r²SCAN predicts that the Sc-Ir-Pd-Ga compound ScIrPdGa (F4̄3m) has a computed band gap with spin-orbit coupling of 0.00 eV.
r²SCAN gives the Zr-Rh-Ir-Zn compound ZrRhIrZn (F4̄3m) a computed band gap with spin-orbit coupling of 0.00 eV.
HSE predicts that Cs₂TeI (Cmcm) has a computed band gap with spin-orbit coupling of 0.00 eV.
r²SCAN gives zirconium indium antimonide (Zr₁₀In₃Sb₃) (P6̄2m) a computed band gap with spin-orbit coupling of 0.00 eV.
r²SCAN gives titanium tin silicide (Ti₁₀Sn₆Si) (P3̄1m) a computed band gap with spin-orbit coupling of 0.00 eV.
r²SCAN predicts that Au8In2Al3 (Cmmm) has a computed band gap with spin-orbit coupling of 0.00 eV.
HSE gives Rb4Sm3BiSe8 (R-3m) (remark: 4f levels left out) a computed band gap with spin-orbit coupling of 2.57 eV.
r²SCAN gives the Zr-Ir-Zn compound Zr₄IrZn (I422) a computed band gap with spin-orbit coupling of 0.00 eV.
r²SCAN gives zirconium diantimonide (I4/mcm) a computed band gap with spin-orbit coupling of 0.00 eV.
r2SCAN+rVV10 gives Rb4LaCe3Te8 (R-3m) a computed band gap with spin-orbit coupling of 0.92 eV.
HSE predicts that SbP₅O₁₄ (Pnma) has a computed band gap with spin-orbit coupling of 6.18 eV.
HSE predicts that Tl3Cu2Br7 (I4/mmm) has a computed band gap with spin-orbit coupling of 0.00 eV.
r²SCAN predicts that the Ir-Zn compound Ir₃Zn₂ (R3̄m) has a computed band gap with spin-orbit coupling of 0.00 eV.
r²SCAN gives the Fe-Ni-Ir compound Fe₄NiIr₅ (C2/m) a computed band gap with spin-orbit coupling of 0.00 eV.
HSE predicts that Ba2GaBiP (P21/m) has a computed band gap with spin-orbit coupling of 0.00 eV.
HSE gives Y₄CTeSe₂ (P2/m) a computed band gap with spin-orbit coupling of 0.00 eV.
r²SCAN predicts that the Ca-Pd-Au compound Ca₈PdAu₂ (Cm) has a computed band gap with spin-orbit coupling of 0.00 eV.
r²SCAN gives ordered Zr₀.₅Ti₁.₅Bi (C2/m) a computed band gap with spin-orbit coupling of 0.00 eV.
HSE gives Y4SnTe2S (Imma) a computed band gap with spin-orbit coupling of 0.00 eV.
r²SCAN gives the La-Nb-Sn compound LaNb₆Sn₆ (P6/mmm) a computed band gap with spin-orbit coupling of 0.00 eV.
r²SCAN predicts that scandium iridium silicide (Sc₂IrSi₃) (Cm) has a computed band gap with spin-orbit coupling of 0.00 eV.
r²SCAN gives lanthanum gold gallium germanide (La₂Au₄Ga₃Ge) (P4̄m2) a computed band gap with spin-orbit coupling of 0.00 eV.
r²SCAN gives the Ba-Ir-Ga compound Ba₂IrGa₃ (P6₃/mmc) a computed band gap with spin-orbit coupling of 0.00 eV.
r²SCAN gives the La-Mg-Pd-Sn compound LaMg₂Pd₂Sn₂ (R3̄m) a computed band gap with spin-orbit coupling of 0.00 eV.
r²SCAN gives the Sr-Au-Sn compound Sr₅Au₄Sn (P4/mmm) a computed band gap with spin-orbit coupling of 0.00 eV.
HSE predicts that hafnium zirconium nickel phosphide (Hf₂ZrNi₄P₄) (Pm) has a computed band gap with spin-orbit coupling of 0.00 eV.
HSE predicts that Ta2Se (C2/m) has a computed band gap with spin-orbit coupling of 0.00 eV. Measurements on Ta2Se (P4/nmm) find a band gap of 0 eV (a metal, no gap).
r²SCAN gives the Y-Zr-Ir compound Y₂ZrIr₃ (P3̄m1) a computed band gap with spin-orbit coupling of 0.00 eV.
r²SCAN predicts that the Ba-Pd-Au compound Ba₃Pd₂Au₃ (Cmcm) has a computed band gap with spin-orbit coupling of 0.00 eV.
r²SCAN predicts that the Pd-Pt-Cu compound Pd₂Pt₂Cu (Immm) has a computed band gap with spin-orbit coupling of 0.00 eV.
HSE predicts that gold indium antimonide (Au₄InSb) (Cm) has a computed band gap with spin-orbit coupling of 0.00 eV.
r²SCAN gives the Hf-Zr-Al compound HfZr₂Al₂ (P4/mbm) a computed band gap with spin-orbit coupling of 0.00 eV.